Computed values

Mg5ZnTeS2Se3 (P1)
functional: AM05
formation energy from the elements: -1.07 eV/atom

Ca3Mg2Al (#123)
functional: PET-MAD-S 1.6 (machine-learned potential)
bulk modulus K: 29 GPa

LiBa2AgSb2 (#187)
functional: DFT-PBEsol
formation energy from the elements: -0.88 eV/atom

Ga3GeCN3 (Pm)
functional: DFT-r2SCAN
cell volume per atom: 11.5 Å³ per atom

Sn2HfSiO8 (#12)
functional: DFT-r2SCAN
avg. NN distance at the Hf site (6 neighbors): 2.076 Å

cubic cadmium telluride, +1.12% shear deformation between [001] and [110]
functional: DFT (LDA)
calculated direct band gap: 0.420 eV
lab value: unstrained CdTe (F-43m): band gap 1.44 eV

CaVO2 (#166)
functional: DFT (LDA)
remark: not the ground state
net magnetization: 0.43 Bohr magnetons per atom

PdRh2 (#164)
functional: DFT-HSE06
calculated energy band gap: 0.00 eV